Calculated properties

HSE12s run on Cu₂O (100) surface (Cmcm, orthorhombic), 7.4-Å-thick slab finished: electron affinity = 3.8 eV [experiment: Cu2O (cuprite, Pn-3m): electron affinity = 3.2 eV]
HSE06+D3 run on LaFAt2 (R3m), sheet, 3 layers finished: cleavage energy = 0.2 J/m²
HSE06 run on ScCu5Sn2 (P4/mmm), neutral Sn vacancy (12-fold site), 32-atom cell, from the pure elements (remark: doubtful: it includes the strain energy of another functional's geometry) finished: defect formation energy = 2.4 eV
DD-RSH-CAM run on ReZnF₆ (R3̄, rhombohedral), Cd-on-Zn substitution, substitution level 1/4 finished: calculated widest gap near the Fermi level = 7.401 eV, calculated gap between filled and empty levels = 7.401 eV, net spin moment of the cell = 12 μB, largest spin moment on one atom = 1.916 μB